When NbZr<sub>4</sub>C<sub>3</sub>N<sub>2</sub> (space group Imm2) is calculated with r2SCAN, the average volume per atom is 12 Å³/atom.

We ran PBEsol on a (100)-cut slab of WTaO<sub>4</sub> (about 10 Å thick ({110} on the underlying tetragonal axes), with Se for the outermost O) and found that its E<sub>vac</sub> − E<sub>F</sub> is 4.4 eV.

We ran r2SCAN on the (110) surface of NbP (space group I41md) (8.2 Å film) and found that its conduction band minimum below the vacuum level is 3.9 eV.

We ran rev-vdW-DF2 on B<sub>2</sub>CTe (space group R3m) and found that its unit-cell edge length a is 3.085 Å and its lattice parameter c is 18.36 Å.

When a sheet of ScSbSTe2 (space group Cm) (1 layer) is calculated with PBE (remark: doubtful), the conduction band minimum below the vacuum level is 4.6 eV.

We ran PBE+D3 on a freestanding sheet of rhombohedral Sb<sub>2</sub>Se<sub>3</sub> (space group R-3m) (1 layer) and found that its cleavage energy is 0.4 J/m².

We ran PBEsol on SnGe<sub>2</sub>Te<sub>3</sub>(010) (space group Cm) (4.2 Å film) and found that its ionization energy is 4.4 eV.

We ran PBEsol on Mn<sub>2</sub>YGeC (space group Cmcm) and found that its E<sub>f</sub> is -0.5 eV per atom.

We ran r2SCAN+D3(BJ) on m-GaTe and found that its hole effective mass (harmonic mean over directions) is 0.372 m0. When it is measured, the hole mass is 1.34 m_e (monoclinic).

We ran PBEsol on a (010)-cut slab of ordered Hf<sub>0.5</sub>Zr<sub>0.5</sub>O<sub>2</sub> (about 10 Å thick (on the ordered crystal's own axes)) and found that its ionization energy is 7.1 eV.

We ran PBEsol0 on a neutral Pt interstitial in Sn3PtSe8 (space group P2/m) (24-atom cell) and found that its calculated maximum gap around the Fermi energy is 1.180 eV and its calculated energy gap between occupied and unoccupied states is 1.180 eV.

When the (001) surface of WTiO4 (space group P21/c) (9.8 Å film) is calculated with PET-OMat-S (machine-learned potential), the surface energy σ is 1.2 J/m².

We ran PBE on a (111)-cut slab of Rb<sub>2</sub>S (about 9 Å thick) and found that its unit-cell edge length a is 5.537 Å, its nearest-neighbor distance averaged over all atoms is 3.391 Å and its vertical distance between the top and bottom atoms is 6.798 Å.

We ran PBE on Cd substituting for Li in LiAgF2 (space group I-42d) (1 in 8) and found that its unit-cell edge length a is 5.196 Å, its lattice parameter c is 8.518 Å, its mean dopant–neighbour distance over the 4 closest atoms is 2.215 Å and its ΔV<sub>atom</sub>/V<sub>atom</sub> is 3.964 %.

When NiCoGeSi(110) (space group P4mm) (4.4 Å film) is calculated with LDA, the nearest-neighbor distance averaged over all atoms is 2.285 Å, the film thickness t from the outermost nuclear positions is 2.356 Å and the shortest nearest-neighbor distance is 2.208 Å.

We ran rev-vdW-DF2 on a neutral Ge vacancy (site 2 of 2) in Ge2SbGaTe5 (space group P3m1) (36-atom cell) and found that its N(E) within ~0.4 eV of E<sub>F</sub> is 0.383 states/eV per atom.

We ran PBEsol+D3 on a freestanding sheet of ordered In<sub>0.5</sub>Ga<sub>0.5</sub>Se and found that its calculated band gap is 1.8 eV.

We ran r2SCAN+rVV10 on a neutral vacant I site (VI) in PI<sub>3</sub> (space group R-3) (32-atom cell) and found that its total magnetic moment per cell is 1 μ_B and its maximum local spin moment is 0.352 μ_B.

When a neutral vacant Si site (VSi) in C54 TiSi<sub>2</sub> (under -3% of biaxial strain in the (010) plane, 36-atom cell, Si-rich) is calculated with PBE, the energy of formation is 2.3 eV.

When C substituting for N (site 4 of 4) in alpha-Si3N4 (space group P31c) (1 in 16) is calculated with HSE06@PBE, the calculated maximum gap around the Fermi energy is 3.115 eV, the calculated energy gap between occupied and unoccupied states is 2.553 eV, the total magnetic moment per cell is 1 μ_B and the maximum local spin moment is 0.231 μ_B. Experimentally, undoped Si3N4 (P31c) has an optical gap of 5.6 eV (powder, diffuse reflectance edge).

When Ga<sub>2</sub>Sc<sub>2</sub>Mg(100) (space group P4/mbm) (10.9 Å film) is calculated with r2SCAN (remark: doubtful), the N(E) within ~0.2 eV of E<sub>F</sub> is 0.780 states/eV per atom.

We ran LDA on a neutral C interstitial in Cu (space group Fm-3m) (27-atom cell, from the pure elements) (remark: doubtful: it includes the strain energy of another functional's geometry) and found that its energy of formation is 2.4 eV.

We ran LDA on a freestanding sheet of ordered Sn<sub>0.5</sub>Ge<sub>0.5</sub>Se (space group P2<sub>1</sub>/m) (1 layer) (remark: doubtful) and found that its ionization energy is 4.6 eV.

We ran PBEsol on the (100) surface of ZrSe2 (space group Pca21) (6.7 Å film) and found that its nearest-neighbor distance averaged over all atoms is 2.544 Å, its film thickness t from the outermost nuclear positions is 5.474 Å and its shortest nearest-neighbor distance is 2.447 Å.